Simulation summary

[DFT (r2SCAN)] Ni5Ag3 [Fmmm]: lattice parameter a = 5.329 Å, b-axis lattice constant = 7.327 Å, c-axis lattice parameter = 10.72 Å, density = 9.790 g cm⁻³, average nearest-neighbor distance ⟨dNN⟩ = 2.536 Å, d_min(Ni–first shell) = 2.475 Å
[DFT (PBEsol)] BiTaSe4 [Pnna]: lattice parameter a = 7.411 Å, b-axis lattice constant = 14.79 Å, c-axis lattice parameter = 5.632 Å, density = 7.594 g cm⁻³, average nearest-neighbor distance ⟨dNN⟩ = 2.579 Å
[HSE06+D3] C10H14O4Pt [P-1], pressurized to 4 GPa: lattice parameter a = 5.244 Å, b-axis lattice constant = 6.772 Å, c-axis lattice parameter = 7.563 Å, density = 2.889 g cm⁻³, average nearest-neighbor distance ⟨dNN⟩ = 1.168 Å, d_min(Pt–first shell) = 1.971 Å [experimental value: C10H14O4Pt (P-1): a = 5.724, b = 7.075, c = 7.942 Å (single crystal, 200 K, single-crystal X-ray diffraction, on the paper's own axes)]
[DFT (r2SCAN)] LuIn2 [P6/mmm]: lattice parameter a = 4.983 Å, c-axis lattice parameter = 3.357 Å, density = 9.304 g cm⁻³, average nearest-neighbor distance ⟨dNN⟩ = 3.028 Å
[DFT (r2SCAN)] HfZrNi8As4 [Cmmm], (100) biaxial strain, ε = +1%: lattice parameter a = 9.811 Å, b-axis lattice constant = 10.03 Å, c-axis lattice parameter = 3.760 Å, density = 9.322 g cm⁻³, average nearest-neighbor distance ⟨dNN⟩ = 2.404 Å, d_min(Ni–first shell) = 2.335 Å
[DFT (r2SCAN)] Y3Ru2Zn4 [C2/m], (001) biaxial strain, ε = +1%: lattice parameter a = 10.96 Å, b-axis lattice constant = 4.177 Å, c-axis lattice parameter = 8.509 Å, density = 6.878 g cm⁻³, average nearest-neighbor distance ⟨dNN⟩ = 2.666 Å, d_min(Y–first shell) = 2.872 Å
[DFT (r2SCAN)] Hf4MoGa [P4/mcc]: lattice parameter a = 6.718 Å, c-axis lattice parameter = 5.303 Å, density = 12.21 g cm⁻³, average nearest-neighbor distance ⟨dNN⟩ = 2.784 Å
[r2SCAN+rVV10] SnPbCd2Br4I4 [P-1], (100) biaxial strain, ε = +0.75%: lattice parameter a = 7.863 Å, b-axis lattice constant = 8.027 Å, c-axis lattice parameter = 8.597 Å, density = 5.330 g cm⁻³, average nearest-neighbor distance ⟨dNN⟩ = 2.915 Å, d_min(Sn–first shell) = 2.995 Å
[DFT (r2SCAN)] Mn2B (dimanganese boride) [I4/mcm], pressurized to 6 GPa: lattice parameter a = 4.995 Å, c-axis lattice parameter = 4.047 Å, density = 7.939 g cm⁻³, average nearest-neighbor distance ⟨dNN⟩ = 2.098 Å, d_min(B–first shell) = 2.023 Å, longest B bond length in the first coordination shell = 2.135 Å [experimental value: Mn2B (CuAl2 type, I4/mcm) at ambient pressure: a = 5.148, c = 4.208 Å (X-ray diffraction), density 7.19 g/cm³ (X-ray density, X-ray diffraction)]
[hybrid DFT (HSE06)] Ge4SeTe3 [Pm]: lattice parameter a = 4.333 Å, b-axis lattice constant = 8.222 Å, c-axis lattice parameter = 5.995 Å, density = 5.865 g cm⁻³, average nearest-neighbor distance ⟨dNN⟩ = 2.709 Å, interaxial angle β in the conventional cell = 94.15 degrees
[DFT (r2SCAN)] Pt2Ag5Au5 [Pmmm], +2% uniaxial strain along [010]: lattice parameter a = 4.008 Å, b-axis lattice constant = 4.201 Å, c-axis lattice parameter = 12.15 Å, density = 15.53 g cm⁻³, average nearest-neighbor distance ⟨dNN⟩ = 2.837 Å, d_min(Au–first shell) = 2.801 Å
[DFT (r2SCAN)] Pt2AgAuGa4 [Pm], (010) biaxial strain, ε = -1%: lattice parameter a = 5.801 Å, b-axis lattice constant = 3.567 Å, c-axis lattice parameter = 6.437 Å, density = 12.14 g cm⁻³, average nearest-neighbor distance ⟨dNN⟩ = 2.531 Å, d_min(Pt–first shell) = 2.483 Å
[r2SCAN+D3(BJ)] SbAs3Se6 [P21/m]: lattice parameter a = 11.61 Å, b-axis lattice constant = 3.808 Å, c-axis lattice parameter = 12.09 Å, density = 5.343 g cm⁻³, average nearest-neighbor distance ⟨dNN⟩ = 2.516 Å, interaxial angle β in the conventional cell = 107.4 degrees
[DFT (PBEsol)] cubic Laves phase YCo2 [Fd-3m]: lattice parameter a = 7.042 Å, density = 7.864 g cm⁻³, average nearest-neighbor distance ⟨dNN⟩ = 2.633 Å, d_min(Co–first shell) = 2.490 Å, longest Co bond length in the first coordination shell = 2.490 Å [experimental value: a = 7.231 Å]
[DFT (r2SCAN)] famatinite-type In3GaAs4 [I-42m]: lattice parameter a = 6.000 Å, c-axis lattice parameter = 11.98 Å, density = 5.498 g cm⁻³, average nearest-neighbor distance ⟨dNN⟩ = 2.535 Å
[DFT (r2SCAN)] KRbCu2C4 [P4/mmm]: lattice parameter a = 4.395 Å, c-axis lattice parameter = 19.66 Å, density = 2.622 g cm⁻³, average nearest-neighbor distance ⟨dNN⟩ = 1.874 Å
[HSE06+D3] In3GaSe3S [Cm]: lattice parameter a = 17.02 Å, b-axis lattice constant = 3.914 Å, c-axis lattice parameter = 6.794 Å, density = 5.054 g cm⁻³, average nearest-neighbor distance ⟨dNN⟩ = 2.526 Å, interaxial angle β in the conventional cell = 97.20 degrees
[r2SCAN+D3(BJ)] S [P21/c], -2.4% biaxial strain in the (100) plane: lattice parameter a = 9.934 Å, b-axis lattice constant = 7.513 Å, c-axis lattice parameter = 9.102 Å, density = 2.239 g cm⁻³, average nearest-neighbor distance ⟨dNN⟩ = 2.002 Å, d_min(S–first shell) = 1.974 Å [experimental value: S (P21/c): a = 9.68, b = 7.641, c = 9.409 Å (163 K, X-ray structure analysis, on the paper's own axes); unstrained S (monoclinic β, P21/c): density 2 g/cm³]
[r2SCAN+D3(BJ)] Nb2WVS8 [Pmm2]: lattice parameter a = 3.262 Å, b-axis lattice constant = 12.18 Å, c-axis lattice parameter = 5.645 Å, density = 5.015 g cm⁻³, average nearest-neighbor distance ⟨dNN⟩ = 2.409 Å
[DFT (PBEsol)] MnFe3Si4 [R3]: lattice parameter a = 6.248 Å, c-axis lattice parameter = 7.663 Å, density = 6.437 g cm⁻³, average nearest-neighbor distance ⟨dNN⟩ = 2.259 Å
[hybrid DFT (HSE06)] HgZnSe2 [Cm], -1.5% [11-20] uniaxial strain: lattice parameter a = 7.193 Å, b-axis lattice constant = 4.199 Å, c-axis lattice parameter = 7.306 Å, density = 6.744 g cm⁻³, average nearest-neighbor distance ⟨dNN⟩ = 2.517 Å, d_min(Se–first shell) = 2.458 Å
[DFT (r2SCAN)] WTeO6 [R-3]: lattice parameter a = 5.062 Å, c-axis lattice parameter = 13.13 Å, density = 6.967 g cm⁻³, average nearest-neighbor distance ⟨dNN⟩ = 1.901 Å
[DFT (r2SCAN)] Mg5Zr4 [I4/mmm], (110) biaxial strain, ε = +1%: lattice parameter a = 9.812 Å, c-axis lattice parameter = 4.297 Å, density = 3.905 g cm⁻³, average nearest-neighbor distance ⟨dNN⟩ = 3.101 Å, d_min(Zr–first shell) = 3.083 Å, longest Zr bond length in the first coordination shell = 3.330 Å
[DFT (r2SCAN)] Au3Ag4 [Immm]: lattice parameter a = 2.903 Å, b-axis lattice constant = 4.125 Å, c-axis lattice parameter = 20.33 Å, density = 13.95 g cm⁻³, average nearest-neighbor distance ⟨dNN⟩ = 2.896 Å
[hybrid DFT (HSE06)] KYIn2I6 [R3]: lattice parameter a = 8.608 Å, c-axis lattice parameter = 22.41 Å, density = 3.876 g cm⁻³, average nearest-neighbor distance ⟨dNN⟩ = 3.167 Å
[DFT (r2SCAN)] V2MoO8 [C2/m]: lattice parameter a = 19.19 Å, b-axis lattice constant = 3.710 Å, c-axis lattice parameter = 3.857 Å, density = 3.941 g cm⁻³, average nearest-neighbor distance ⟨dNN⟩ = 1.761 Å, interaxial angle β in the conventional cell = 90.21 degrees
[DFT (r2SCAN)] Cs2ReF6 [P-3m1], -0.75% biaxial strain in the (0001) plane: lattice parameter a = 6.249 Å, c-axis lattice parameter = 4.986 Å, density = 5.574 g cm⁻³, average nearest-neighbor distance ⟨dNN⟩ = 2.228 Å, d_min(F–first shell) = 1.975 Å, longest F bond length in the first coordination shell = 1.975 Å [experimental value: unstrained Cs2ReF6 (P-3m1): a = 6.268 Å (single crystal, 100 K, single-crystal X-ray diffraction)]
[HSE06+D3] C2H6Zn [P21/c], at 6 GPa: lattice parameter a = 3.502 Å, b-axis lattice constant = 6.355 Å, c-axis lattice parameter = 6.658 Å, density = 2.427 g cm⁻³, average nearest-neighbor distance ⟨dNN⟩ = 1.181 Å, d_min(Zn–first shell) = 1.925 Å [experimental value: C2H6Zn (P21/c): a = 7.457 Å (single crystal, 150 K, single-crystal X-ray diffraction, on the paper's own axes)]
[DFT (r2SCAN)] Sn6GeSi5 [P3m1]: lattice parameter a = 4.236 Å, c-axis lattice parameter = 21.14 Å, density = 4.678 g cm⁻³, average nearest-neighbor distance ⟨dNN⟩ = 2.542 Å
[HSE06+D3] face-centered cubic argon: lattice parameter a = 5.541 Å, density = 1.560 g cm⁻³, average nearest-neighbor distance ⟨dNN⟩ = 3.918 Å, d_min(Ar–first shell) = 3.918 Å, longest Ar bond length in the first coordination shell = 3.918 Å [experimental value: a = 5.31 Å (fcc, 4 K), density 1.8 g/cm³ (solid, single crystal)]
[r2SCAN+rVV10] PbSnO2Br2 [P4mm]: lattice parameter a = 3.786 Å, c-axis lattice parameter = 8.536 Å, density = 7.027 g cm⁻³, average nearest-neighbor distance ⟨dNN⟩ = 2.513 Å
[DFT (r2SCAN)] Ti3Rh2In3 [P-62m]: lattice parameter a = 7.293 Å, c-axis lattice parameter = 3.064 Å, density = 8.163 g cm⁻³, average nearest-neighbor distance ⟨dNN⟩ = 2.738 Å